Simulation summary

W₃Cr in Cmmm was studied in HSE06, where its density of electronic states g(E) within roughly 0.2 eV on either side of the Fermi level equals 0.366 states/eV per atom and its ⟨vF⟩ equals 7.112 10⁵ m/s.
CaMg₂SeS₂ in Immm was studied in r²SCAN, where its directionally averaged hole effective mass (harmonic mean) equals 0.502 m0, its highest Γ-point phonon frequency of the simulation cell equals 289.0 cm⁻¹ and its enthalpy of mixing ΔH_mix from the Immm end members CaMg₂S₃ and CaMg₂Se₃ equals 9.450 meV atom⁻¹.
Within SCAN, K₂LiBi in Cmcm is found to have an electron band mass of 0.13 m0.
Within HSE06+D3, ordered AlTe₀.₅Se₀.₂₅S₀.₂₅ in R3m is found to have a lowest optical phonon frequency at Γ (imaginary shown as negative) of 15.23 cm⁻¹.
CdAu₅Al in P4/mmm was studied in PET-OMat-S (machine-learned potential), where its lowest optical phonon frequency at Γ (imaginary shown as negative) equals 50.33 cm⁻¹.
BeHg₃S₂Se₂ in Fmm2 was studied in r²SCAN, where its lowest optical phonon frequency at Γ (imaginary shown as negative) equals 21.25 cm⁻¹.
NiGe in Pmmn was studied in r²SCAN, where its volume per atom equals 13 Å3/atom. In experiments on NiGe (Pnma), the volume is 13.40 Å³/atom (diffraction).
Within r²SCAN, Nb₂Ru₂CN in Imm2 is found to have a D_calc of 9.182 g/cm³, a ⟨dNN⟩ of 2.043 Å, an a-axis length of 4.268 Å, a cell length b of 4.361 Å, a c-axis length of 8.044 Å and a mean bond length between the Nb site and its 3 nearest neighbours of 2.124 Å.
ScMnNi₄ in F4̄3m was studied in GGA-PBEsol, where its magnetization M equals 0.9 μ_B/atom.
PdSiF₆ in R3̄m was studied in MS0 (remark: doubtful: it relaxed to a cell whose proportions differ from the given one's by over 8%), where its density of electronic states g(E) within roughly 0.2 eV on either side of the Fermi level equals 1.377 states/eV per atom.
KHO in Cmc2₁ was studied in GGA-PBEsol, where its lowest optical phonon frequency at Γ (imaginary shown as negative) equals 79.39 cm⁻¹, its relative permittivity εr (electronic contribution, averaged over directions) equals 2.574 and its direction-averaged n(0) equals 1.605. When KHO (P21/m) is measured, the refractive index is 1.492 (at 589 nm, middle principal value).
Within optB88-vdW, NiTe₂ in Pnnm is found to have a volume per atom of 24 Å3/atom. When NiTe2 (P-3m1) is measured, the volume is 22.94 Å³/atom (diffraction).
RbAuO2 in Cmcm was studied in WC, where its volume per atom equals 22 Å3/atom. As measured, it has a volume of 20.89 Å³/atom (diffraction).
stannite Cu₂ZnGeS₄ in I4̄2m (+1.6% uniaxial strain parallel to [001]) was studied in r²SCAN, where its calculated direct gap Eg,dir equals 0.767 eV. In experiments on unstrained Cu2ZnGeS4 (stannite, I-42m), the band gap is 2.25 eV (300 K, direct).
Within GGA-PBEsol, Tl₂HfBr₂I₄ in C2/m (remark: without LO-TO splitting) is found to have a highest phonon wavenumber at q = 0 (without LO–TO splitting) of 199 cm⁻¹.
Within GGA-PBEsol, Rh₃Zn₅ in Cmmm is found to have a volume per atom of 13 Å3/atom.
KAs₄O₆Br in P6/mmm was studied in PET-MAD-S 1.6 (machine-learned potential), where its volume per atom equals 18 Å3/atom. Experiment gives KAs4O6Br (P6/mmm) a volume of 17.91 Å³/atom (diffraction).
CoPt₃Si₈ in Pm3̄m was studied in r²SCAN (remark: without LO-TO splitting), where its highest phonon wavenumber at q = 0 (without LO–TO splitting) equals 433 cm⁻¹.
CdMnP in P4/nmm was studied in PBEsol+DMFT, where its largest paramagnetic-state d-shell local moment at long times equals 3.144 Bohr magnetons and its largest unscreened (instantaneous) d-shell local moment equals 3.373 Bohr magnetons.
LaYMo₂B₂N₂ in P4mm was studied in PET-OMat-S (machine-learned potential), where its lowest optical phonon frequency at Γ (imaginary shown as negative) equals 111.0 cm⁻¹.
Within BEEF-vdW, Sr2Mg5Ga3 in Amm2 is found to have a density of electronic states g(E) within roughly 0.4 eV on either side of the Fermi level of 0.544 states/eV per atom.
Co₂SbAsO₂ in P2₁ was studied in r²SCAN, where its calculated Eg equals 0.9 eV.
Within GGA-PBEsol, InGa₂P₃ in I4̄m2 (biaxial ε∥ = +1.5%, (001) plane) is found to have a calculated direct gap Eg,dir of 1.068 eV.
Within GGA-PBEsol, V₂Mn₃Al in Cmmm (remark: doubtful) is found to have a volume per atom of 12 Å3/atom.